| crystal | symmetry | system | theory | remark | result | experimental value |
|---|---|---|---|---|---|---|
| Bi2O2Se | I4/mmm | at 10 GPa | PET-OMAD-S (machine-learned potential) | - | isotropic shear modulus μ (Hill approximation) 64.11 GPa; VRH-averaged elastic modulus E 165.2 GPa; C11 252.2 GPa; C12 105.7 GPa; C13 51.47 GPa; C33 253.1 GPa | Bi2O2Se (I4/mmm) at ambient pressure: Young's modulus = 59.9 GPa |
| Al2S2Te | I41md, tetragonal | - | AK13 | - | directionally averaged hole effective mass (harmonic mean) 3.067 m_0 | - |
| Ag2CdSiTe4 | I-42m | - | r²SCAN | - | average volume per atom 31.5 Å³ per atom | - |
| LaIr2B2 | Fddd | - | LDA | - | ΔE_f -0.73 eV per atom | - |
| NaHgBiS4 | I-4 | - | r²SCAN | - | calculated density 4.393 g/cm^3; avg. NN distance r_NN 2.523 Å; cell parameter a 6.577 Å; c-axis lattice parameter 9.803 Å; mean Bi-site bond distance (CN = 4) 2.465 Å | - |
| Hf2CrIn | P4/mmm, tetragonal | - | PBEsol | doubtful: differences from other cells or methods may come from unequal k-meshes, smearings or other settings | lowest Γ-point phonon frequency excluding acoustic modes (imaginary reported as negative) 84.91 cm^-1 | - |
| KRb2BiF6 | R3, rhombohedral | - | r²SCAN | - | highest Gamma-point phonon wavenumber of the calculated cell 426.8 cm^-1 | - |
| Sn2Si2Ge | R3m, rhombohedral | uniaxially strained by -0.8% along [0001] | r²SCAN | - | average Poisson strain 0.146 % | - |
| Ta2NbSn3Se6 | P-62m, hexagonal | - | LDA | - | average volume per atom 22.3 Å³ per atom | - |
| Co3Rh | Pm-3m, cubic | - | PET-OMat-S (machine-learned potential) | - | compression modulus 119 GPa | - |
| BNbO4 | F-43m, cubic | +1% biaxial strain parallel to (001) | r2SCAN+D3(BJ) | - | average volume per atom 18.3 Å³ per atom | unstrained BNbO4 (I41/amd): volume = 8.81 Å³/atom (diffraction) |
| ScPtPd2 | P4/mmm, tetragonal | - | SCAN | - | average volume per atom 15.4 Å³ per atom | - |
| Al7PAs5Sb | R3m, rhombohedral | - | PBEsol | - | C13 37.25 GPa; C33 138.4 GPa; C44 33.38 GPa; VRH Poisson's ratio 0.270; calculated Vickers hardness (empirical relation) 5.776 GPa; v_L (polycrystal) 5.771 km/s | - |
| YSc2Ga2N5 | R-3m | - | DD-r2SCANH | - | computed band gap E_g 2.14 eV | - |
| KLiMgTe2 | P3m1, trigonal | - | PBEsol | without LO-TO splitting | maximum zone-center phonon frequency (no LO-TO splitting) 311 cm^-1 | - |
| La4Pt2CuAg5 | Fmm2 | - | BEEF-vdW | doubtful: the cell and its end members may not have kept one structure | ΔE_mix vs. Pmm2 La2PtCu3 and Pmm2 La2PtAg3 16.68 meV/atom | - |